DFT results

Within revPBE+D3(BJ), tetragonal GeSiC2 (space group P-4m2) is found to have an electron effective mass of 0.29 electron masses.
Within WC, tetragonal Al2PAs (space group P-4m2) is found to have an electron effective mass of 0.29 electron masses.
Within DFT (PBE), fluorite-type SrCl2 (space group Fm-3m) is found to have an electron effective mass of 0.39 electron masses.
Within DFT (r2SCAN), tetragonal HgMgS2 (space group P-4m2) (-1% biaxial strain in the (001) plane) is found to have an electron effective mass of 0.18 electron masses.
cubic CdSe (space group F-43m) (-2.4% uniaxial strain along [001]) was studied in DFT-LDA, where its electron effective mass equals 0.05 electron masses. Experiment gives CdSe (F-43m) an electron mass of 0.119 m_e (film, doped, 10.5 nm, 4.2 K, cyclotron resonance).
Bi2O2Se (space group I4/mmm) (+2.25% biaxial strain in the (001) plane, other dimensions held) was studied in PW91 (remark: doubtful: the gap is so narrow that the bands may be inverted), where its electron effective mass equals 0.15 electron masses. Experimentally, unstrained Bi2O2Se (I4/mmm) has an electron mass of 0.37 m_e (along c).
rock-salt NaBr (space group Fm-3m) was studied in PBE+D4, where its electron effective mass equals 0.32 electron masses.
fluorite-type BaCl2 (at 6 GPa) was studied in DFT (PBEsol), where its electron effective mass equals 0.80 electron masses.
tetragonal MoBaO4 (at 12 GPa) was studied in DFT (r2SCAN), where its electron effective mass equals 1.96 electron masses.
Within DFT-LDA, cubic ZnIn2S4 (space group Fd-3m) is found to have an electron effective mass of 0.11 electron masses.
Within DFT-LDA, rhombohedral AlScN2 (space group R-3m) (+1.6% biaxial strain in the (0001) plane, other dimensions held) is found to have an electron effective mass of 0.37 electron masses.
tetragonal AlGa2N3 (space group I-4m2) was studied in DFT (PBEsol), where its electron effective mass equals 0.21 electron masses.
wurtzite CdS (space group P63mc) (at 2 GPa) was studied in TASK, where its electron effective mass equals 0.22 electron masses. Experimentally, CdS (P63mc) at ambient pressure has an electron mass of 0.2 m_e (300 K).
trigonal AlIn2N3 (space group P-3m1) (-2.4% uniaxial strain along [0001]) was studied in revPBE, where its electron effective mass equals 0.23 electron masses.
Within DFT (PBEsol), ZnO (at 2 GPa) is found to have an electron effective mass of 0.14 electron masses. In the lab, ZnO (P63mc) at ambient pressure shows an electron mass of 0.3 m_e.
Ga2AlAs3 (space group I-4m2) was studied in DFT (r2SCAN), where its electron effective mass equals 0.08 electron masses.
zinc-blende InP (space group F-43m) (+1.2% uniaxial strain along [111]) was studied in mBJ, where its electron effective mass equals 0.12 electron masses. As measured, unstrained InP (zincblende, F-43m) has an electron mass of 0.077 m_e (300 K).
Within PBEsol+D3, tetragonal Al3PAs2 (space group I-4m2) (remark: doubtful) is found to have an electron effective mass of 0.32 electron masses.
ScInN2 (space group R-3m) was studied in PW91, where its electron effective mass equals 0.72 electron masses.
SrMg2N2 (space group P-3m1) was studied in DFT-LDA, where its electron effective mass equals 0.51 electron masses.
Within GLLB-SC, tetragonal BeSO4 (space group I-4) is found to have an electron effective mass of 0.65 electron masses.
tetragonal AlB2P2As (space group I-4m2) was studied in DFT (PBE) (remark: doubtful), where its electron effective mass equals 0.37 electron masses.
InAl2BN4 (space group P-42m) (+2% uniaxial strain along [001]) was studied in GLLB-SC, where its electron effective mass equals 0.28 electron masses.
cubic SrBa3Cl8 (space group Pm-3m) was studied in DFT (PBE), where its electron effective mass equals 0.38 electron masses.